formula & symmetry & system & functional & result & experiment \\
\hline
NaCl-type yttrium arsenide & - & - & PBE & unit-cell parameter a 5.821 Å; mass density 5.518 g/cm³; average nearest-neighbor distance 2.910 Å; minimum distance from As to its nearest neighbors 2.910 Å; largest As–ligand distance in the first coordination shell 2.910 Å & a = 5.796 Å (NaCl structure), density 5.59 g/cm³ (298 K) \\
RuNiGe2 & P21/m & -2.4% biaxial strain in the (001) plane & PBEsol & unit-cell parameter a 5.524 Å; unit-cell edge length b 3.029 Å; c lattice constant 6.487 Å; mass density 9.335 g/cm³; average nearest-neighbor distance 2.380 Å; minimum distance from Ni to its nearest neighbors 2.359 Å & - \\
monoclinic In2GaAlAs4 & #6 & biaxial ε∥ = -1%, (001) plane & PBE & unit-cell parameter a 6.865 Å; unit-cell edge length b 4.166 Å; c lattice constant 7.323 Å; mass density 4.963 g/cm³; average nearest-neighbor distance 2.525 Å; minimum distance from Ga to its nearest neighbors 2.487 Å & - \\
monoclinic Sn5S3Se7 & #8 & - & PBE+D3(BJ) & unit-cell parameter a 13.59 Å; unit-cell edge length b 3.790 Å; c lattice constant 14.45 Å; mass density 5.558 g/cm³; average nearest-neighbor distance 2.662 Å; β (conventional cell) 93.98 degrees & - \\
tetragonal FeZnTe2 & #115 & biaxial ε∥ = +1.2%, (001) plane & rev-vdW-DF2 & unit-cell parameter a 4.089 Å; c lattice constant 6.025 Å; mass density 6.205 g/cm³; average nearest-neighbor distance 2.663 Å; minimum distance from Te to its nearest neighbors 2.663 Å; largest Te–ligand distance in the first coordination shell 2.663 Å & - \\
monoclinic Ge3SiO8 & #12 & under uniaxial strain of -1.6% in the [100] direction & PBEsol & unit-cell parameter a 8.570 Å; unit-cell edge length b 5.680 Å; c lattice constant 4.404 Å; mass density 5.793 g/cm³; average nearest-neighbor distance 1.823 Å; minimum distance from Si to its nearest neighbors 1.784 Å & - \\
alpha-quartz SiO2 & P3221 & at 10 GPa & PBE & unit-cell parameter a 4.671 Å; c lattice constant 5.267 Å; mass density 3.008 g/cm³; average nearest-neighbor distance 1.615 Å; minimum distance from O to its nearest neighbors 1.615 Å; largest O–ligand distance in the first coordination shell 1.624 Å & SiO2 (P3121) at ambient pressure: a = 4.917, c = 5.407 Å (diffraction); SiO2 (α-quartz (low quartz), P3121) at ambient pressure: density 2.65 g/cm³ \\
δ-tungsten mononitride & - & - & PBEsol & unit-cell parameter a 2.843 Å; c lattice constant 2.886 Å; mass density 16.27 g/cm³; average nearest-neighbor distance 2.185 Å & a = 2.893, c = 2.826 Å (hexagonal, WC type (Bh), possibly oxygen-containing), density 15940 kg/m³ (hexagonal) \\
tetragonal ScZnInC2 & #115 & - & PBE & unit-cell parameter a 3.823 Å; c lattice constant 5.381 Å; mass density 5.260 g/cm³; average nearest-neighbor distance 2.274 Å & - \\
L10 silver antimony telluride & - & - & r2SCAN & unit-cell parameter a 4.297 Å; c lattice constant 6.108 Å; mass density 7.137 g/cm³; average nearest-neighbor distance 3.039 Å; minimum pair distance r_min around Ag sites 3.039 Å & a = 4.29, c = 6.067 Å (293 K, diffraction); AgSbTe2 (Fm-3m): density 7.12 g/cm³ (composition may be Ag19Sb29Te52) \\
rhombohedral CdSnSbBi & #160 & - & PBE & unit-cell parameter a 4.759 Å; c lattice constant 22.92 Å; mass density 6.226 g/cm³; average nearest-neighbor distance 2.857 Å & - \\
cubic Cs3Bi (caesium bismuthide) & #225 & - & PBEsol & unit-cell parameter a 9.193 Å; mass density 5.196 g/cm³; average nearest-neighbor distance 3.981 Å & a = 9.31 Å (powder, X-ray diffraction), density 4.92 g/cm³ (β) \\
InBNP & P3m1 & -1.6% biaxial strain in the (0001) plane & PBEsol & unit-cell parameter a 3.286 Å; c lattice constant 5.705 Å; mass density 5.310 g/cm³; average nearest-neighbor distance 1.804 Å; minimum distance from B to its nearest neighbors 1.532 Å; largest B–ligand distance in the first coordination shell 1.532 Å & - \\
orthorhombic HfTi2SnO8 & #44 & - & PBE & unit-cell parameter a 6.702 Å; unit-cell edge length b 6.748 Å; c lattice constant 6.206 Å; mass density 6.164 g/cm³; average nearest-neighbor distance 1.983 Å & - \\
tetragonal HfZrO4 (HZO) & #115 & under uniaxial strain of -2% in the [001] direction & PBEsol & unit-cell parameter a 3.577 Å; c lattice constant 5.051 Å; mass density 8.572 g/cm³; average nearest-neighbor distance 2.076 Å; minimum distance from O to its nearest neighbors 2.070 Å; largest O–ligand distance in the first coordination shell 2.081 Å & - \\
cubic aluminium fluoride & - & optimized from Pm-3m input geometry & PBE & unit-cell parameter a 3.640 Å; mass density 2.892 g/cm³; average nearest-neighbor distance 1.820 Å; minimum pair distance r_min around Al sites 1.820 Å & AlF3 (R-3c): density 3.07 g/cm³ (288 to 298 K) \\